Calculated properties

We ran HSE06+D3 on PbSiO3 (space group P2/c) and found that its lattice constant a is 11.135 Å, its lattice constant b is 6.986 Å, its lattice constant c is 12.880 Å and its cell angle β is 119.63 degrees. Measurements on it find a = 11.195, b = 7.037 Å (single crystal, single-crystal X-ray diffraction, on the paper's own axes). When K2AgIn3Se6 (space group C2/c) is calculated with rVV10, the lattice constant a is 11.848 Å, the lattice constant b is 11.845 Å, the lattice constant c is 21.541 Å and the cell angle β is 98.23 degrees. When hexagonal Pd2Ge (space group No. 189) is calculated with r2SCANh, the lattice constant a is 6.635 Å and the lattice constant c is 3.521 Å. In the lab, Pd2Ge (P-62m) shows a = 6.712, c = 3.408 Å (Fe2P type). When half-Heusler HfPtSn is calculated with MS2, the lattice constant a is 6.299 Å. In experiments on HfPtSn (F-43m), a = 6.31 Å (diffraction). We ran GGA-PBEsol on TaCl5 (space group C2/m) and found that its lattice constant a is 19.279 Å, its lattice constant b is 18.212 Å, its lattice constant c is 6.078 Å and its cell angle β is 90.60 degrees. We ran vdW-DF2 on Ti3GeC2 MAX phase and found that its lattice constant a is 3.163 Å and its lattice constant c is 18.157 Å. Experimentally, it has a = 3.09, c = 17.764 Å (powder X-ray diffraction). We ran r²SCAN on hcp Dy (space group P63/mmc) and found that its lattice constant a is 3.604 Å and its lattice constant c is 5.759 Å. Experimentally, Dy (P63/mmc) has a = 3.59, c = 5.65 Å (293 K). We ran r2SCAN+rVV10 on alpha-Na2MoO4 and found that its lattice constant a is 9.016 Å. Experimentally, it has a = 9.108 Å (298 K). We ran rev-vdW-DF2 on orthoferrite SmFeO3 (space group Pnma) and found that its lattice constant a is 5.666 Å, its lattice constant b is 7.662 Å and its lattice constant c is 5.354 Å. Experiment gives SmFeO3 (Pnma) a = 5.592, b = 7.708, c = 5.399 Å (296 K, diffraction, on the paper's own axes). When A15 Cr3Ga (space group No. 223) is calculated with HSE06+D3, the lattice constant a is 4.891 Å. Measurements on Cr3Ga (Pm-3n) find a = 4.645 Å (Cr3Si type). We ran DFT-LDA on tetragonal spinel LiZnNbO4 and found that its lattice constant a is 5.986 Å and its lattice constant c is 8.237 Å. As measured, it has a = 6.08, c = 8.399 Å (diffraction). We ran GGA-PBEsol on cubic Laves phase ZrV2 and found that its lattice constant a is 7.255 Å. When ZrV2 (Fd-3m) is measured, a = 7.45 Å.